Calculated properties

LAK predicts that rock-salt vanadium(III) nitride (remark: in its own antiferromagnetic order) has a net magnetic moment μ of 0.00 μB per atom.

DFT (PBEsol) gives TaCl5 (tantalum(V) chloride) in #12 a cell parameter a of 19.279 angstrom, a unit-cell parameter b of 18.212 angstrom, a unit cell dimension c of 6.078 angstrom and a beta of 90.60 degrees.

PBE0 predicts that α-pentatantalum trisilicide in #140 has an average volume per atom of 15.7 Å³/atom. Experimentally, it has a volume of 15.76 Å³/atom (diffraction).

vdW-DF3-opt2 predicts that Bi2Ge3O9 in #176 has a cell parameter a of 6.980 angstrom and a unit cell dimension c of 9.968 angstrom. As measured, it has a = 7.006, c = 9.786 Å (diffraction).